First-principles data

indium gallium aluminum nitride (InGa4AlN6) (space group P3m1) / MACE-MPA-0 (machine-learned potential) / bulk elastic modulus: 155 GPa
hafnium carbide (HfC) (space group P63/mmc), NiAs-type before relaxation / r2SCAN / bulk elastic modulus: 225 GPa; vs observed: HfC (Fm-3m): bulk modulus 241 GPa (298 K)
gallium nitride (GaN) (space group P63/mmc), at 10 gigapascals / PET-OMat-S (machine-learned potential) / bulk elastic modulus: 202 GPa; vs observed: GaN (wurtzite, P63mc) at ambient pressure: bulk modulus 210 GPa (300 K, adiabatic, from the measured elastic constants)
Zn6SeS2Te3 (space group P31m) / PET-OMat-S (machine-learned potential) / bulk elastic modulus: 51 GPa
AgIrCo2 (space group P4/mmm) / PET-OMat-S (machine-learned potential) / bulk elastic modulus: 175 GPa
HfSiSe (space group P4/nmm) / r2SCAN / bulk elastic modulus: 111 GPa
Be4AgZn (space group F-43m) / PET-OMat-S (machine-learned potential) / bulk elastic modulus: 120 GPa
manganese selenide (MnSe2) (space group Fd-3m), same cell size and shape as MnS2 / PBE / bulk elastic modulus: 62 GPa; vs observed: unstrained MnSe2 (Pa-3): bulk modulus 56.1 GPa (powder, synchrotron X-ray diffraction in a diamond-anvil cell)
hafnium zirconium nitride (Hf5ZrN6) (space group P2/m) / PET-MAD-S 1.6 (machine-learned potential) / bulk elastic modulus: 225 GPa
indium scandium aluminum arsenide (In2ScAlAs4) (space group P3m1) / PET-OMat-S (machine-learned potential) / bulk elastic modulus: 53 GPa
intermetallic LiCd3 (space group Pm-3m) / PBEsol / bulk elastic modulus: 49 GPa
YCd4SbO4 (space group P4/mmm), same cell size and shape as YCd4AsO4 / SevenNet-l3i5 (machine-learned potential) / bulk elastic modulus: 100 GPa
SnSiO3 (space group Pm-3m) / revPBE / bulk elastic modulus: 202 GPa
WCo3PtPd3 (space group P-4m2) / MACE-MPA-0 (machine-learned potential) / bulk elastic modulus: 204 GPa
rock-salt InN (space group Fm-3m) / PBEsol / bulk elastic modulus: 179 GPa; vs observed: bulk modulus 170 GPa (rocksalt)
Zr5C2N3 (space group R-3m) / MACE-MPA-0 (machine-learned potential) / bulk elastic modulus: 258 GPa